Calculated properties

Crystal  Symmetry  System  Theory  Remark  Electron work function [eV]  experiment
Fe2PtNi  Pmmm  (110) surface, 4.2 Å film  DFT-PBE  -  4.77  -
ordered Ga0.5Al0.5  R-3m  (10-10) surface plane, 10.1 Å slab  DFT-PBE  -  4.07  -
FeSb2 (iron diantimonide)  Pnnm  (010) surface plane, 12.9 Å slab  DFT-PBE  doubtful  4.63  -
BiSbS3  -  lead-on-bismuth substitution (PbBi) in a sheet, on 1 of 4 sublattice sites  DFT-PBE  -  6.04  -
NbTiN2  P-3m1  (10-10) surface, 10.1 Å film  AM05  -  3.62  -
θ-Al2Cu  -  (100) surface plane, 6.0 Å slab  DFT-PBEsol  -  4.54  -
CoAl2  I4/mmm  (001) surface plane, 16.6 Å slab  DFT-PBE  -  3.01  -
1T-TiSe2  P-3m1  sheet, 2 layers  DFT (LDA)  -  5.63  -
CuS2  Pa-3  (001) surface, 5.7 Å film  DFT-PBEsol  -  5.33  -
TaAs (tantalum arsenide)  I41md  (110) surface plane, 4.9 Å slab  PW91  -  4.64  -
Ca2N (dicalcium nitride)  R-3m  (11-20) surface plane, 10.7 Å slab  DFT-PBEsol  -  2.36  Ca2N (R-3m): work function 3.5 eV (photoemission)
SnSi2CGe2  Imm2  (100) surface plane, 7.2 Å slab  DFT-PBEsol  -  4.77  -
rock salt tantalum carbide  Fm-3m  (110) surface plane, 14.1 Å slab  r²SCAN+D3(BJ)  -  3.99  TaC (Fm-3m): work function 4.38 eV
PdNb2S6  -  two-dimensional crystal  DFT-r2SCAN  -  5.67  -
Bi4Te2Se  R-3m  (11-20) surface plane, 8.8 Å slab  DFT-PBEsol  -  4.06  -
MoS2 (molybdenum disulfide)  -  rhenium-on-molybdenum substitution (ReMo) in a sheet, on 1 of 12 sublattice sites  DFT-PBE  -  4.19  -